[r²SCAN] KCuVN₂ [P4̄m2, tetragonal]: density of electronic states g(E) within roughly 0.2 eV on either side of the Fermi level = 0.252 states/eV per atom, degree of spin polarisation around E_F = 96.37 %, maximum local spin moment = 1.104 μ_B
[PBEsol] Hf2Co12P7 [P-6]: ΔE_f = -0.89 eV atom⁻¹
[GW (G0W0 from PBE)] B₃N₂P [Imm2, orthorhombic]: computed band gap E_g = 1.77 eV
[HSE06] ordered W₀.₅Mo₀.₅O₃, atomically thin sheet, uniaxially strained by +1% along a shortest lattice vector (remark: doubtful): EA = 6.84 eV
[PET-OMat-S (machine-learned potential)] Mg₂MnVO₆ [P4/mmm, tetragonal]: cell volume per atom = 10.8 Å³ per atom
[WC] ordered AgAl₀.₅Ga₀.₅Te₂ [I4̄, tetragonal]: electron effective mass m* = 0.07 m_e
[PET-MAD-S 1.6 (machine-learned potential)] Hf₃CN₂ [P3̄m1, trigonal]: cell volume per atom = 12.0 Å³ per atom
[PBE] CaSi₂ [P4₃32, cubic]: polycrystalline longitudinal elastic wave velocity v_l = 6.029 km s⁻¹, aggregate shear-wave velocity V_S = 2.853 km s⁻¹, elastic-constant Debye temperature T_D = 343.0 K
[LDA] ordered Mg₀.₄Zn₀.₆O [R3m, rhombohedral], at 3 gigapascals: direction-averaged hole mass m_h (harmonic mean) = 0.861 m_e
[PBE] PbCdSe₂ [P3m1, trigonal]: a = 4.410 Å, c-axis length = 8.201 Å, mass density = 5.740 g/cm^3, average nearest-neighbour interatomic distance = 2.751 Å
[PBEsol] ScNi₃ [Pm3̄m, cubic]: elastic-constant Debye temperature T_D = 468.0 K
[SCAN] HAlO₂ [Pmn2₁, orthorhombic], at 2.5 gigapascals: cell volume per atom = 6.9 Å³ per atom; vs expt.: HAlO2 (Pmn21) at ambient pressure: volume = 7.05 Å³/atom (diffraction)